Calculated properties

1. (100)-oriented ε-InAu3 surface, 7.1 Å film: DFT (PBEsol) mean distance to the nearest neighbour 2.910 Å, distance between the film's outermost nuclei 5.057 Å, shortest distance between two atoms 2.874 Å
2. 4H-SiC (P63mc), N substituting for C (site 1 of 2), 1 in 16: PET-OMAD-S+D3(BJ) (machine-learned potential) substitution energy -1.55 eV
3. (100)-oriented Pt2LaSi2 surface (No. 129), 6.5 Å film: DFT (PBE) density of states within about 0.2 eV of the Fermi level 0.634 states/eV per atom
4. orthorhombic CaBr2: DFT (PBEsol) volume 31.9 Å³ per atom; vs experimental value: volume 32.74 Å³/atom (diffraction)
5. ordered MoSeS0.5Te0.5, freestanding sheet: RPBE ionization energy 5.14 eV
6. rock-salt NaH: DFT (PBEsol) volume 13.7 Å³ per atom; vs experimental value: volume 14.53 Å³/atom (diffraction)
7. (101)-oriented TaSi2 surface (No. 139), 9.1 Å film: DFT-LDA density of states within about 0.2 eV of the Fermi level 0.515 states/eV per atom
8. Fe3CoPd4Ni4 (Pmm2), Mn substituting for Fe (next to 4 Co, 4 Ni and 4 Pd), 16.7% Mn: r2SCAN meta-GGA density of states within about 0.4 eV of the Fermi level 0.579 states/eV per atom, spin polarisation near the Fermi level -55.45 %, net spin moment of the cell 32.18 μB, largest spin moment on one atom 3.731 μB
9. ordered Al0.75In0.25P0.5As0.25Sb0.25 (No. 25): PET-OMat-S (machine-learned potential) shear modulus (Hill average) 34.22 GPa, Young's modulus (Hill average) 86.83 GPa, highest zone-centre vibration of the computed cell 389.3 cm⁻¹, energy of mixing from In4P2AsSb and Al4P2AsSb in the Pmm2 structure 6.611 meV/atom, Poisson's ratio (Hill average) 0.269, Vickers hardness (empirical estimate) 5.167 GPa
10. SnZrTe10, freestanding sheet: PET-OMAD-S (machine-learned potential) formation energy -0.19 eV per atom
11. (11-20)-oriented Pb3S2Se surface (No. 164), 4.2 Å film: DFT-LDA electron affinity 3.45 eV
12. β-Ge3N4 (P63/m), (0001) surface, 7.8 Å film: DFT (PBE) mean distance to the nearest neighbour 1.825 Å, distance between the film's outermost nuclei 6.946 Å, shortest distance between two atoms 1.757 Å
13. TiZrHfS6 (No. 146): PET-MAD-S 1.6+D3(BJ) (machine-learned potential) formation energy -1.79 eV per atom
14. (110)-oriented CrLiCsO4 surface (No. 216), 11.6 Å film: DFT (PBE) (remark: doubtful) electron affinity 3.78 eV
15. BP (No. 187), freestanding sheet, 4 layers: DFT-LDA (remark: doubtful) electron affinity 4.77 eV
16. ordered Hf0.5Zr0.5SiSe0.75S0.25 (No. 8), As-for-Si substitution, 1 in 16: DFT-LDA (remark: doubtful: it includes the strain energy of another functional's geometry) substitution energy 0.17 eV
17. (001)-oriented BC8 Si surface, 13.3 Å film, hydrogen-capped: HSE03 ionization energy 4.48 eV
18. LiOH (P4/nmm), sheet, 4 layers: PBEsol+D3(BJ) ionization energy 4.82 eV
19. CdHfO3 (R3c), (11-20) surface, 11.0 Å film: r2SCANh electron affinity 3.46 eV
20. (001)-oriented SnNa4S4 surface (No. 114), 13.9 Å film: DFT (PBE) electron affinity 3.46 eV
21. La4MgOS6 (P63mc), neutral S vacancy (3-fold site), 24-atom cell: rev-vdW-DF2 calculated widest gap near the Fermi level 1.740 eV, calculated gap between filled and empty levels 0.380 eV
22. TlGaTeSe (Ama2), P substituting for Se (site 2 of 2), 1 in 8: AM05 (remark: doubtful: it includes the strain energy of another functional's geometry) substitution energy 1.90 eV
23. ThCr2Si2-type Ru2BaAs2: r2SCAN meta-GGA (remark: doubtful: it includes the strain energy of another functional's geometry) formation energy -0.82 eV per atom
24. HfZrTi2O8 (P1): DFT (PBEsol) (remark: doubtful: the pseudopotential, basis or grid may have caused an error) volume 10.8 Å³ per atom